| Formula | Symmetry | System | Theory | Result | experimental value |
|---|---|---|---|---|---|
| CaCu5-type YCo5 | - | -1% biaxial strain in the (10-10) plane | GGA-PBE | cell parameter along the c axis 3.905 Å; density ρ 7.795 g/cc; mean nearest-neighbour distance 2.480 Å; minimum distance from Y to its nearest neighbors 2.833 Å; longest Y bond length in the first coordination shell 3.149 Å; out-of-plane strain normal to (10-10) 1.128 % | unstrained YCo5 (P6/mmm): a = 4.945, c = 3.958 Å (degassed, hydrogen removed); unstrained YCo5 (hexagonal, P6/mmm): density = 7.69 g/cm³ |
| MnFeTe2 | P-3m1 | +0.5% biaxial strain in the (0001) plane | GGA-PBEsol | out-of-plane strain normal to (0001) -0.393 % | - |
| Zn3SeTe2 | P3m1 | - | r2SCAN+D3(BJ) | enthalpy of formation -0.6 eV per atom | - |
| C54 titanium disilicide | - | at 1.5 GPa | WC | electronic DOS in a window of about ±0.2 eV centered on the Fermi energy 0.361 states/eV per atom | - |
| cubic barium difluoride | Fm-3m | - | GW (G₀W₀@PBE) | calculated Eg (direct) 9.800 eV | smallest direct gap = 11.0 eV (fluorite, single crystal, Γ15-Γ1 interband transition, above exciton peak, reflection spectra) |
| FeO | Fm-3m | started as R-3m | CHGNet 0.3.0 (machine-learned potential) | total energy with respect to the NaCl-type structure 0.00 meV/atom | - |
| Ge5C3 | P-43m | -1% uniaxial strain along [001] | GGA-PBE | energy difference ΔE with respect to the unstrained lattice 0.901 meV/atom; uniaxial stress (tension positive) -1.712 GPa | - |
| tritin tetranitride | I-43d | - | PET-OMAD-S+D3(BJ) (machine-learned potential) | bulk elastic modulus 78 GPa | Sn3N4 (γ, spinel, Fd-3m): bulk modulus = 149 GPa (equation of state) |
| cubic strontium tin oxide | - | - | GGA-PBE | effective mass of electrons 0.18 m_e | - |
| Zn2SnGeN4 | Pc | - | PET-OMat-S (machine-learned potential) | atomic volume 13 Å³ per atom | - |
| cubic perovskite lead hafnium oxide | - | - | r2SCAN+SOC | atomic volume 14 Å³ per atom | PbHfO3 (Pbam): volume = 14.12 Å³/atom (diffraction) |
| Cs2PdAgF6 | Fm-3m | - | vdW-DF-cx | electronic DOS in a window of about ±0.2 eV centered on the Fermi energy 0.397 states/eV per atom | - |